DFT results

* Zn2PN3 (Cmc21, orthorhombic): HSE length of lattice vector a 9.355 Å, cell parameter along the b axis 5.460 Å, unit cell dimension c 4.924 Å [experiment: a = 9.378, b = 5.477, c = 4.924 Å (powder X-ray diffraction, on the paper's own axes)]
* HfTi5C3 (C2/m, monoclinic), neutral hafnium monovacancy (VHf), 36-atom cell: r²SCAN density of states N(E) averaged over approximately E_F ± 0.4 eV 0.676 states/eV per atom
* RuPdGa2 (P4/mmm): GGA-PBEsol E_f -0.52 eV atom⁻¹
* (11-20) Ta4CN3 surface (P-6m2, hexagonal), 4.4 Å film: r²SCAN density of states N(E) averaged over approximately E_F ± 0.2 eV 0.927 states/eV per atom
* ordered SrHf0.5Ti0.5O3 (C2/m, monoclinic), vanadium substituting for titanium, 1 in 4: GGA-PBEsol substitution energy 2.49 eV
* Au4Hf2ZrSn4 (Fmm2), In substituting for Sn (site 1 of 2), 1 in 12: r²SCAN substitution energy 0.45 eV
* (010) GeSiCSn surface (Pmm2, orthorhombic), 16.9 Å film: HSE (remark: doubtful) density of states N(E) averaged over approximately E_F ± 0.2 eV 0.190 states/eV per atom
* A15 Nb3Al (Pm-3n, cubic), magnesium substituting for aluminum (MgAl), 1 in 16: r²SCAN density of states N(E) averaged over approximately E_F ± 0.4 eV 1.174 states/eV per atom
* Y10Ga3Bi3 (P-62m, hexagonal), zirconium substituting for yttrium (ZrY) (next to 3 Bi, 2 Ga and 10 Y), 1 in 20: HSE substitution energy 0.93 eV
* (110) Fe3PtNi2 surface (P4/mmm, tetragonal), 7.3 Å film: HSE calculated energy gap 0.00 eV
* Ti2W2CoPt3Si8 (C2/m, monoclinic): r²SCAN calculated energy gap 0.00 eV
* CsRbPdS2 (Imm2), neutral Li interstitial, 35-atom cell: GGA-PBEsol calculated largest eigenvalue gap in the neighborhood of the Fermi level 1.043 eV, calculated energy of the lowest unoccupied state relative to the highest occupied state 0.000 eV
* V2PdAuNi8 (P-4m2, tetragonal): r²SCAN volume per atom 11.8 Å³ per atom
* Rb2TeCl6 (I4/m, tetragonal): GGA-PBEsol (remark: without LO-TO splitting) top zone-centre optical mode 285 cm^-1 [experiment: Rb2TeCl6 (Fm-3m): highest zone-centre phonon 300 cm⁻¹ (powder, Raman)]
* TiV2Co9 (P4/mmm), neutral Co vacancy (site 1 of 4), 48-atom cell: GGA-PBEsol average outward relaxation of the first-neighbor shell around the defect -0.014 Å, max. displacement of host atoms 0.084 Å
* CaSn2S3 (I4/mmm, tetragonal), indium substituting for tin (InSn), 1 in 10: HSE calculated energy of the lowest unoccupied state relative to the highest occupied state 0.000 eV
* (10-10) Mg3Y2Cu surface (P63/mmc, hexagonal), 5.1 Å film: SG4 (remark: doubtful) density of states N(E) averaged over approximately E_F ± 0.2 eV 1.162 states/eV per atom
* ZrSn3S6Te2 (Cm, monoclinic): r²SCAN density of states N(E) averaged over approximately E_F ± 0.4 eV 0.171 states/eV per atom
* SnSi3CGe3 (R3m, rhombohedral), indium substituting for tin (InSn), 1 in 4: SevenNet-l3i5 (machine-learned potential) substitution energy -0.24 eV
* ordered Sc3As2Te0.5S0.5 (C2/m, monoclinic): PET-MAD-S 1.6 (machine-learned potential) v_t (polycrystal) 3.436 km s⁻¹, θ_D^el 410.9 K
* (010) ordered PbSnSe0.5Te1.5 surface (C2/m, monoclinic), 8.9 Å film: HSE (remark: doubtful: it includes the strain energy of another functional's geometry) surface energy σ 0.19 J/m²
* TaTe2 (P-6m2, hexagonal), isolated sheet, 1 layer: r²SCAN density of states N(E) averaged over approximately E_F ± 0.2 eV 0.875 states/eV per atom
* SnPtS3Te (P3m1, trigonal), phosphorus substituting for sulfur (PS) (site 2 of 3), 1 in 12: r2SCAN+rVV10 density of states N(E) averaged over approximately E_F ± 0.4 eV 0.293 states/eV per atom
* ordered Sn0.1Ge0.8Si0.1 (R3m, rhombohedral): GFN1-xTB (tight binding) density of states N(E) averaged over approximately E_F ± 0.4 eV 0.097 states/eV per atom
* InZr5N4 (C2/m): r²SCAN density of states N(E) averaged over approximately E_F ± 0.4 eV 0.504 states/eV per atom
* NiAlNO (P4/nmm, tetragonal): PBEsol+DMFT largest paramagnetic-state d-shell local moment at long times 0.245 μ_B, largest instantaneous d-shell moment m_inst 1.202 μ_B, quasiparticle mass enhancement 1.465
* (001) Y3Cu2Zn4 surface (C2/m, monoclinic), 22.7 Å film: r2SCAN+SOC work function φ 3.15 eV
* Ta4Nb3V (P4/mmm), neutral Nb vacancy (14-fold site), 32-atom cell, from the pure elements: MACE-MPA-0 (machine-learned potential) ΔE_f 2.75 eV
* (110) NbMo2 surface (I4/mmm, tetragonal), 6.7 Å film: r²SCAN average nearest-neighbor distance ⟨d_NN⟩ 2.684 Å, film thickness t from the outermost nuclear positions 4.580 Å, separation of the closest pair of atoms 2.637 Å
* Y2AgNi3Ge4 (C222, orthorhombic), lanthanum substituting for yttrium (LaY), 1 in 6: GGA-PBEsol density of states N(E) averaged over approximately E_F ± 0.4 eV 0.491 states/eV per atom
* (001) Y2GaTe surface (Cmcm, orthorhombic), 10.3 Å film: r²SCAN surface energy σ 1.08 J/m²
* Fe3Te8 (R-3, rhombohedral): HSE12 largest on-site spin moment 2.202 μ_B